Heusler ScAg2In: theory against experiment

Lattice constant a. Calculations give 6.677 Å with PBEsol, 6.802 Å with PBE and 6.739 Å with r²SCAN. In the lab it is 6.72 Å (diffraction).

Volume. Calculations give 19.62 Å³/atom with PET-OMat-S (machine-learned potential), 18.68 Å³/atom with WC, 18.84 Å³/atom with r2SCAN+rVV10, 19.69 Å³/atom with CHGNet 0.3.0 (machine-learned potential), 19.42 Å³/atom with r2SCAN-L, 18.7 Å³/atom with revTPSS, 18.6 Å³/atom with PET-OMAD-S (machine-learned potential), 18.61 Å³/atom with PBEsol, 19.16 Å³/atom with PET-MAD-S 1.6 (machine-learned potential), 19.67 Å³/atom with PBE, 19.84 Å³/atom with rVV10, 17.89 Å³/atom with LDA, 18.92 Å³/atom with SCAN and 19.13 Å³/atom with r²SCAN. Experiment gives 18.97 Å³/atom (diffraction).